DFT results

Q: What does DFT (r2SCAN) give for rubidium pentafluoroaluminate (P4/mmm, no. 123)?
A: The computed band gap E<sub>g</sub> is 7.2 eV.

Q: What does hybrid DFT (HSE06) give for MgAlSiN<sub>3</sub> (P2<sub>1</sub>, no. 4)?
A: The computed band gap E<sub>g</sub> is 5.6 eV.

Task: estimate the DFT (r2SCAN) result for Ho3Ir2Cu4Si6 (I4/mmm) (remark: 4f levels left out).
Answer: computed band gap E<sub>g</sub> 0.0 eV

Task: estimate the hybrid DFT (HSE06) result for BiCdSe<sub>2</sub>Br (C2/m, no. 12).
Answer: computed band gap E<sub>g</sub> 2.0 eV

Task: estimate the r²SCAN+U+rVV10 result for MnSiTeO<sub>6</sub> (P312, no. 149).
Answer: computed band gap E<sub>g</sub> 2.7 eV

Task: estimate the r²SCAN+rVV10 result for UMn4P2 (P42/mnm).
Answer: computed band gap E<sub>g</sub> 0.0 eV

Q: What does hybrid DFT (HSE06) give for Ba2OTe (P4/nmm)?
A: The computed band gap E<sub>g</sub> is 2.6 eV.
In the lab, it shows an optical gap of 2.93 eV (for light polarised perpendicular to c, at an unstated temperature, by optical absorption, on a thin flake of a single crystal).

Task: estimate the hybrid DFT (HSE06) result for PdICl (R-3, no. 148).
Answer: computed band gap E<sub>g</sub> 1.7 eV

Task: estimate the hybrid DFT (HSE06) result for Ba2PCl (R-3m).
Answer: computed band gap E<sub>g</sub> 1.9 eV

Task: estimate the DFT (r2SCAN) result for LuU<sub>4</sub>N<sub>5</sub> (I4/mmm, no. 139).
Answer: computed band gap E<sub>g</sub> 0.0 eV

Q: What does DFT-PBE give for Hf2Zr3Au3B (P63/mcm)?
A: The computed band gap E<sub>g</sub> is 0.0 eV.

Q: What does DFT-PBE give for NaSr2InSn2 (Pmc21) (no spin)?
A: The computed band gap E<sub>g</sub> is 0.0 eV.

Q: What does DFT-PBE give for Fe<sub>2</sub>CoP (I-4, no. 82)?
A: The computed band gap E<sub>g</sub> is 0.0 eV.

Q: What does hybrid DFT (HSE06) give for Li<sub>5</sub>(CN<sub>2</sub>)N (P-6m2, no. 187)?
A: The computed band gap E<sub>g</sub> is 3.0 eV.

Q: What does hybrid DFT (HSE06) give for KPbI<sub>3</sub>F<sub>2</sub> (I4mm, no. 107)?
A: The computed band gap E<sub>g</sub> is 2.2 eV.

Task: estimate the hybrid DFT (HSE06) result for sodium perrhenate (I4<sub>1</sub>/a, no. 88).
Answer: computed band gap E<sub>g</sub> 5.0 eV